DFT results

formula	space group	case	lab value	functional	remark	result
β-InSe	-	-	-	rev-vdW-DF2	-	V/N 30.1 A^3/atom
ordered Hf0.5Zr1.5Au3In3	I-42m	-2.4% (001) biaxial strain	-	DFT (PBE)	doubtful	ΔE vs. the undeformed cell 11.34 meV per atom
AgSn3	Pm-3m	-	-	PBE+D3	doubtful: the k-mesh, or the interpolation on it, may be too coarse	DOS within ~0.2 eV of EF 0.365 states/eV per atom; average Fermi velocity 8.633 10⁵ m/s
ordered Cd0.75Hg0.25Te	P-43m	-	Cd0.75Hg0.25Te (alloy, F-43m): optical gap 1.03 eV (film, electrodeposited, annealed at 300 C, optical absorption)	DFT-LDA	-	theoretical energy band gap 0.17 eV
ordered chalcopyrite SnZnP2	-	-	-	DFT (PBEsol)	without LO-TO splitting	maximum zone-center phonon frequency (no LO-TO splitting) 350 cm⁻¹
ordered BaTi0.5Zr0.5O3	P4/mmm	under 4.5 GPa	-	DFT (PBEsol)	-	V/N 13.3 A^3/atom
WTaSe2Te2	P3m1	(0001) in-plane biaxial strain of +3%, no out-of-plane cell relaxation	-	rev-vdW-DF2	-	DOS within ~0.2 eV of EF 0.520 states/eV per atom; average in-plane normal stress (+ tensile, − compressive) 4.670 GPa
GaGe2InTe5	P3m1	-	-	rev-vdW-DF2	-	DOS within ~0.2 eV of EF 0.360 states/eV per atom
InBN2	P-6m2	-	-	DFT-LDA	-	formation energy 0.99 eV per atom
ordered Hf0.5Zr0.5SSe	-	free-standing 2D crystal, biaxial in-plane strain ε = -0.75%	-	PBE0@PBE	-	theoretical energy band gap 2.14 eV
GaSc4Y3N8	Pmmm	-	-	DFT (PBEsol)	-	V/N 12.2 A^3/atom
BiCu3S3	R-3	+0.8% biaxial strain in the (0001) plane	unstrained BiCu3S3 (phase not stated): density 5.9 g/cm³ (synthetic, fused; specific gravity)	DFT (PBEsol)	-	lattice parameter along the a axis 6.723 angstrom; c 19.54 angstrom; mass per unit volume 6.457 g/cm^3; mean nearest-neighbour distance 2.398 angstrom; smallest first-neighbour distance of bismuth 2.836 angstrom; longest center-to-vertex distance in the Bi coordination polyhedron 2.838 angstrom
ordered ZrGe0.5Si0.5O4	Pmmm	-	-	DFT (PBE)	-	hole eff. mass (directional harmonic avg.) 2.248 m_e
AlKGeO4	P31c	-	-	rSCAN	-	formation energy -2.49 eV per atom
TiPbO3	Amm2	-	-	PBE+U	-	theoretical energy band gap 2.23 eV
baddeleyite-type HfO2	-	+2.4% (001) biaxial strain	unstrained HfO2 (monoclinic, P21/c): smallest direct gap 5.61 eV (powder, 300 K, diffuse reflectance)	HSE06@PBE	-	theoretical Eg (direct) 5.893 eV
alpha-Ti	-	-	volume 17.66 Å³/atom (diffraction)	PET-OMat-S (machine-learned potential)	-	V/N 17.3 A^3/atom
SnNb2Sr3O9	P-3m1	-	-	DFT (PBEsol)	-	V/N 13.2 A^3/atom
TiWCo4	F-43m	-	-	EAM (force field)	without LO-TO splitting	maximum zone-center phonon frequency (no LO-TO splitting) 427 cm⁻¹
NiCo3Si4	R3	-	-	DFT (PBEsol)	-	lattice parameter along the a axis 6.211 angstrom; c 7.644 angstrom; mass per unit volume 6.786 g/cm^3; mean nearest-neighbour distance 2.304 angstrom
half-Heusler ZrCoSb	F-43m	-	-	DFT (PBE)	-	V/N 18.8 A^3/atom
K2TeBr6	Fm-3m	at 2 GPa	-	r2SCAN meta-GGA	-	hole eff. mass (directional harmonic avg.) 1.247 m_e
WSi3O8	C2	-	-	DFT (PBEsol)	-	formation energy -2.38 eV per atom
Zn2Hg3MgS6	P3m1	at the lattice parameters of CdHg3Zn2S6	-	DFT (PBE)	-	mean nearest-neighbour distance 2.471 angstrom; average Mg-site bond length (4 nearest neighbors) 2.487 angstrom
ordered Zr0.4Ti0.6N	R-3m	uniaxially strained by +2% along [1-100], zero transverse strain	-	DFT (PBE)	-	mean nearest-neighbour distance 2.186 angstrom; smallest first-neighbour distance of zirconium 2.264 angstrom; longest center-to-vertex distance in the Zr coordination polyhedron 2.282 angstrom
ordered Ta0.8Nb0.2C	R-3m	-1% (0001) biaxial strain	-	PET-MAD-S 1.6 (machine-learned potential)	-	V/N 11.0 A^3/atom
SnGe2	C2/m	+2% (001) biaxial strain	-	PBE+D3	-	theoretical energy band gap 0.00 eV
GaAg3	Pm-3m	-	-	DFT (PBEsol)	-	theoretical energy band gap 0.00 eV
Sc2PBr	P4/mmm	under 12 GPa	-	DFT (PBE)	-	frequency of the lowest Γ-point optical mode (negative values denote imaginary frequencies) 107.1 cm⁻¹
face-centered cubic Cu	-	-	volume 11.49 Å³/atom (180 K, diffraction)	EAM (force field)	-	V/N 11.8 A^3/atom
As2AlB3N6	P3m1	under 8 GPa	-	PBE+D3(BJ)	-	V/N 9.6 A^3/atom
AuIr2Mn	Pmm2	at the lattice parameters of MnCo2Au	-	LDA (VWN)	-	theoretical energy band gap 0.00 eV